First-principles data

r²SCAN gives Nb4Ge3Sn in Pm an average distance from the Nb site to its 4 nearest neighbors of 2.766 Å. PBEsol predicts that Cd4SnSe5 in I4/mmm has an average volume per atom of 23 A^3/atom. PET-OMAD-S (machine-learned potential) gives Ir2CuAl4 in R-3m (+0.75% shear strain between [1-100] and [11-20]) a softest optical mode frequency at q = 0 (negative if unstable) of 64.48 cm⁻¹. r²SCAN gives Pb2Sn2Se2STe in Pmmm a D_calc of 6.952 g/cm^3, a mean nearest-neighbour distance of 3.015 Å, a cell length a of 4.325 Å, a lattice constant b of 6.192 Å, a c-axis lattice parameter of 8.647 Å and a Se–neighbour distance averaged over the 6 closest atoms of 3.072 Å. B1WC gives CoPS in Pmn21 (+2% uniaxial strain along [100]) a theoretical minimum vertical band gap of 2.059 eV, a ΔE vs. the undeformed cell of 4.063 meV atom⁻¹ and a uniaxial normal stress (compression negative) of 5.182 GPa. PET-OMAD-S (machine-learned potential) gives tetragonal BaMoO4 an average volume per atom of 16 A^3/atom. Measurements on BaMoO4 (I41/a) find a volume of 16.67 Å³/atom (298 K, diffraction). PBEsol gives V5Ru3 in Cmmm a theoretical electronic band gap of 0.0 eV. PBEsol predicts that Mg3Pb3Se5Te in P3m1 (on the lattice of Mg3Cd3Se5Te) has a theoretical electronic band gap of 0.8 eV. HSE06 gives KRb2Cu3AsP in R3m a heat of formation of -0.4 eV atom⁻¹. PBE0 predicts that AlInN2 in P-4m2 (remark: doubtful: it includes the strain energy of another functional's geometry) has an enthalpy of mixing ΔH_mix from the F-43m end members AlN and InN of 63.64 meV atom⁻¹. EV93 gives K4LiI5 in R-3m a theoretical minimum vertical band gap of 4.614 eV. r²SCAN gives Sr2AgCuAs2 in P-6m2 (remark: doubtful: the gap is so narrow that the bands may be inverted) a conduction-band effective mass of 0.04 m0.